DFT results

Within r²SCAN, VZrCN (R3m) is found to have a volume per atom of 11 Å3/atom.

Si3CSn2 (Imm2, orthorhombic) ((100) plane strained biaxially by -1.5%) was studied in PBEsol, where its volume per atom equals 20 Å3/atom.

Within SCAN, AlPt2Zn2Ga2 (R-3m, rhombohedral) is found to have a DOS within ~0.2 eV of E_F of 0.289 states/eV per atom.

GaBNAs (P3m1) was studied in r²SCAN, where its D_calc equals 5.521 g/cc, its mean NN distance equals 1.803 Å and its average distance from As to its 3 nearest neighbors equals 2.058 Å.

Within r²SCAN, BaSr3Ni4Si4 (I4mm, tetragonal) (at 4 gigapascals) is found to have a volume per atom of 20 Å3/atom.

Within BEEF-vdW, NaBaTa2O6 (P4/mmm, tetragonal) is found to have a heat of formation of -2.8 eV per atom.

Within r²SCAN, Ga2AlP2As (I-4m2, tetragonal) is found to have a unit cell dimension a of 3.912 Å, a lattice parameter c of 16.56 Å, a D_calc of 3.975 g/cc, a mean NN distance of 2.385 Å, a minimum first-shell distance around Ga of 2.378 Å and a longest Ga–neighbour distance in the first coordination sphere of 2.431 Å.

Within PET-OMat-S (machine-learned potential), VWPt6 (P-6m2, hexagonal) is found to have a G_H of 93.48 GPa, a Young's modulus (Voigt–Reuss–Hill average) of 250.2 GPa, a C11 of 397.4 GPa, a C12 of 194.3 GPa, a C13 of 179.7 GPa and a C33 of 416.2 GPa.

RaBaSrSe3 (C2/m) was studied in r²SCAN (remark: doubtful), where its electron effective mass m* equals 0.42 m_0.

Within r²SCAN, Cd5HgSe6 (P3m1, trigonal) (remark: without LO-TO splitting) is found to have a maximum zone-center phonon frequency (no LO-TO splitting) of 197 cm^-1.

LuTaN2O (Pmc2_1, orthorhombic) was studied in PET-OMat-S (machine-learned potential) (remark: without LO-TO splitting), where its maximum zone-center phonon frequency (no LO-TO splitting) equals 912 cm^-1.

Within PBEsol+D3(BJ), luzonite-type In0.25Ga0.75P (P-43m, cubic) (remark: doubtful: it includes the strain energy of another functional's geometry) is found to have an alloy formation enthalpy from the F-43m parent compounds InP and GaP of 14.72 meV/atom.

Within GW (G₀W₀@r2SCAN), Rb2TlInBr4 (P2/m, monoclinic) is found to have a calculated band gap of 4.6 eV.

MgZn4SSe4 (R3m, rhombohedral) (at 3 gigapascals) was studied in r²SCAN, where its calculated band gap equals 2.2 eV.

Within MACE-MPA-0 (machine-learned potential), FeAsTe (P21/c) is found to have a highest phonon frequency at q = 0 for the cell used in the calculation of 267.0 cm^-1.

Within HSE06, PbHg4S3Se2 (C2/m, monoclinic) is found to have a DOS within ~0.2 eV of E_F of 0.053 states/eV per atom.

Within vdW-DF-cx, In2Al2SbAs3 (Cm, monoclinic) is found to have a heat of formation of -0.2 eV per atom.

Within r²SCAN, LaTiTaO6 (P-31c) is found to have a heat of formation of -3.5 eV per atom.

Y2Ir2In (Immm, orthorhombic) ((100) plane strained biaxially by +1.5%) was studied in PBEsol (remark: without LO-TO splitting), where its maximum zone-center phonon frequency (no LO-TO splitting) equals 193 cm^-1.

Ti2Ta2Ru (I4/mmm, tetragonal) was studied in PBEsol, where its volume per atom equals 16 Å3/atom.

MgCd2Zn3O6 (P3m1, trigonal) was studied in MACE-MPA-0 (machine-learned potential), where its min. optical phonon freq. at Γ (imag. as negative) equals 29.32 cm^-1.

Within vdW-DF, Ti5Cu3 (P-4m2, tetragonal) (remark: doubtful: it includes the strain energy of another functional's geometry) is found to have a heat of formation of 0.0 eV per atom.

Within PBEsol, Heusler Co2MnGa is found to have a magnetization M of 1.0 Bohr magnetons per atom. Experiment gives it a saturation moment per atom of 0.975 μB (L2_1 full Heusler, single crystal, 50 K, vibrating sample magnetometry).

Within TPSS, CaMn2P2 (P-3m1) (+1.5% uniaxial strain along [0001], other dimensions held) is found to have a magnetization M of 0.9 Bohr magnetons per atom.

Nb2Mo2VCr3C4 (I4mm, tetragonal) was studied in r²SCAN, where its heat of formation equals -0.2 eV per atom.

Within r²SCAN, Mn2CoAl (F-43m, cubic) (under biaxial strain of +3% in the (110) plane, other dimensions fixed) is found to have a total energy per atom referenced to zero strain of 24.72 meV/atom and an average in-plane stress (σ_xx + σ_yy)/2 (tensile > 0) of 9.503 GPa.

Within PET-OMAD-S (machine-learned potential), LaRu2Al2 (I4/mmm) (remark: without LO-TO splitting) is found to have a maximum zone-center phonon frequency (no LO-TO splitting) of 356 cm^-1.

Within LDA (VWN), ordered Mg0.5Zn0.5O (P-4m2, tetragonal) is found to have a calculated band gap of 1.9 eV. Measurements on Mg0.5Zn0.5O (alloy) find a band gap of 4.5 eV (film, metastable solid solution).

Within HISS+SOC, Hg7S2Se2Te3 (R3m) is found to have a calculated band gap of 0.0 eV.

MgHg2ZnTe4 (P3m1) was studied in HSE06, where its unit cell dimension a equals 4.544 Å, its lattice parameter c equals 14.94 Å, its D_calc equals 6.226 g/cc, its mean NN distance equals 2.767 Å, its minimum first-shell distance around Te equals 2.675 Å and its longest Te–neighbour distance in the first coordination sphere equals 2.836 Å.

W3VN4 (P3m1) was studied in PET-OMat-S (machine-learned potential) (remark: without LO-TO splitting), where its maximum zone-center phonon frequency (no LO-TO splitting) equals 686 cm^-1.

Within SevenNet-l3i5 (machine-learned potential), ZrTiZn (P4/mmm) is found to have a C44 of 48.39 GPa, a ν_VRH of 0.355, a longitudinal sound velocity v_l (polycrystalline) of 4.869 km/s, a speed of sound (shear waves, polycrystal) of 2.308 km/s and a θ_D^el of 292.4 K.